First-principles data

According to HSE06, FrLi₃Cl₄ in Cmcm, no. 63 has a calculated band gap of 6.54 eV.
At the r2SCAN level, SrZn2Al in Cmcm shows a calculated band gap of 0.00 eV.
At the HSE06 level, C₁₇H₁₀Br₂O₄S in P1̄, no. 2 shows a calculated band gap of 3.74 eV.
At the r2SCAN level, Fe₅Co₂ in P1̄, no. 2 shows a calculated band gap of 0.00 eV.
According to HSE06, CoO₂ in C2/m, no. 12 has a calculated band gap of 2.16 eV.
According to r2SCAN+rVV10, C₈H₅F in P2₁, no. 4 has a calculated band gap of 3.65 eV.
According to HSE06, LaAuS in R-3m has a calculated band gap of 0.00 eV.
At the HSE06 level, GeSbCl in P2/m shows a calculated band gap of 1.25 eV.
At the HSE06 level, CH10BN3 in I41/amd shows a calculated band gap of 6.81 eV.
According to HSE06, CsGdMgS3 in Cmcm has a calculated band gap of 3.84 eV.
At the r2SCAN+rVV10 level, K₂UPu₂Se₆ in C2/m, no. 12 shows a calculated band gap of 0.34 eV.
According to HSE06, Na₂Ca₂ReO₆ in C2/m, no. 12 has a calculated band gap of 1.48 eV.
According to HSE06, HgTiVI6 in P312 has a calculated band gap of 0.56 eV.
At the HSE06 level, Sr₂YScS₄ in P2/m, no. 10 shows a calculated band gap of 0.00 eV.
At the HSE06 level, Ca2FeTeO6 in P-1 shows a calculated band gap of 2.29 eV.
According to HSE06, La₆SnSe₃S₂ in C2/m, no. 12 has a calculated band gap of 0.00 eV.
According to HSE06, Rb₃Mn₂S₄ in C2/c, no. 15 has a calculated band gap of 0.00 eV.
At the r2SCAN+rVV10 level, Sr2SnS4 in P21/c shows a calculated band gap of 2.32 eV.
According to HSE06, PrPdI in P-3m1 (remark: 4f levels left out) has a calculated band gap of 0.77 eV.
At the r2SCAN level, CdCrPa₂O₈ in I4̄, no. 82 shows a calculated band gap of 1.63 eV.
At the HSE06 level, Ca₂MgSi₂O₇ in P2₁/c, no. 14 shows a calculated band gap of 6.51 eV. Experiment gives Ca2MgSi2O7 (P-421m) an optical gap of 7.0 eV (roughly, between 10 K and room temperature, from the excitation spectra of Eu²⁺).
According to HSE06, YbCuW₂O₈ in P2/c, no. 13 has a calculated band gap of 1.20 eV.
According to HSE06, LaCeO₂Te in I4mm, no. 107 has a calculated band gap of 2.72 eV.
According to r2SCAN, La₂AuZnGe₂ in Pmm2, no. 25 has a calculated band gap of 0.00 eV.